DFT results

crystal  symmetry  observed  theory  remark  result
Al2Se3  Cc  band gap 3.1 eV, band gap 3.1 eV (α, monoclinic)  GW (G₀W₀@r²SCAN)  -  calculated minimum direct band gap 3.57 eV; renormalisation factor Z at the valence-band maximum 0.78; quasiparticle weight at the conduction band minimum 0.81; calculated Eg^SOC 3.55 eV; calculated lowest direct bandgap including spin-orbit interaction 3.55 eV
intermetallic La4RuZn  C2/c, #15  -  r2SCAN  -  reflectivity (450 nm) 49 %; reflectivity (550 nm) 52 %; reflectivity (633 nm) 51 %; reflectivity (650 nm) 50 %
BaMo2O2(P2O7)2  P2_1/c, #14  -  r²SCAN+U shifted to the HSE06 gap  -  direct absorption edge (α = 1 μm⁻¹) 3.26 eV; calculated absorption onset energy minus bandgap 0.02 eV; direct absorption edge (α = 10 μm⁻¹) 4.03 eV; linear absorption coefficient (direct transitions, 589 nm) 0.00 per μm; limiting efficiency of a 0.5-micrometre-thick solar cell based on the direct absorption spectrum 1.2 %
scandium monoxide (ScO)  P6_3/mmc, #194  -  r2SCAN  -  formation energy from the elements -3.13 eV per atom
CsRbTl2I8  I-4  -  r²SCAN+rVV10  -  mean net atomic charge of Cs from Bader analysis 0.82 e; mean net atomic charge of Rb from Bader analysis 0.84 e; mean net atomic charge of Tl from Bader analysis 0.82 e; mean net atomic charge of I from Bader analysis -0.41 e
gallium(III) sulfide (Ga2S3)  R-3m, #166  -  r²SCAN+rVV10  -  C11 155 GPa; C12 63.5 GPa; C13 13.1 GPa; C33 41.6 GPa; C44 13.9 GPa; C14 3.2 GPa
Y3Ga2Ge3  I4cm  -  r2SCAN  -  Y 4d orbital occupancy per atom 2.2; occupied Y 4d band centre relative to EF -2.43 eV; Ga 4s orbital occupancy per atom 1.1; occupied Ga 4s band centre relative to EF -6.40 eV; Ga 4p orbital occupancy per atom 2.1; occupied Ga 4p band centre relative to EF -3.35 eV
LaGaOS2  Pca2_1, #29  -  r2SCAN  -  cell volume per atom 20.2 Å³/atom
intermetallic La2GaAl7  P-4m2, #115  -  r2SCAN  -  400–700 nm absorption cross section per volume of a sphere in water in the small-particle limit 10 μm²/μm³; 700–1350 nm absorption cross section per volume of a sphere in water in the small-particle limit 4.1 μm²/μm³
Ag4HgGe2S7  Cc, #9  -  r2SCAN  -  Ge 4p orbital occupancy per atom 2.2; S 3p orbital occupancy per atom 4.7; band center ε_3p − E_VBM of occupied S states -3.09 eV
intermetallic La8Co3Ag2  P2/m, #10  -  r2SCAN  -  La 5d orbital occupancy per atom 2.3; occupied La 5d band centre relative to EF -1.44 eV; La 4f orbital occupancy per atom 0.2; occupied La 4f band centre relative to EF -1.43 eV; Co 3d orbital occupancy per atom 7.9; occupied Co 3d band centre relative to EF -1.70 eV
Ca2Ag2Al  Immm  -  r2SCAN  metallic, and in good metals electrons carry most of the heat  B/G 2.18; longitudinal sound velocity 4.34 km s⁻¹; transverse sound velocity 2.31 km s⁻¹; mean acoustic wave velocity 2.59 km s⁻¹; Debye temperature θD 267 K; glass limit of κ_lat 0.60 W/(m·K)
intermetallic BaIrCuGa2  P4/mmm, #123  -  r2SCAN  -  mean net atomic charge of Ba from Bader analysis 1.26 e; mean net atomic charge of Ir from Bader analysis -1.42 e; mean net atomic charge of Cu from Bader analysis -0.19 e; mean net atomic charge of Ga from Bader analysis 0.18 e
intermetallic RhPt5In2  Pbam, #55  -  r2SCAN  -  DOS at the Fermi level 0.83 per eV per atom
Ni2SbAs3  Pm, #6  -  r2SCAN  -  As 4s orbital occupancy per atom 1.8; occupied As 4s band centre relative to EF -11.18 eV; As 4p orbital occupancy per atom 3.5; occupied As 4p band centre relative to EF -3.67 eV
K3HgF6 (potassium mercury fluoride)  P2_1/c, #14  -  r2SCAN  -  net spin moment 0.10 μ_B/atom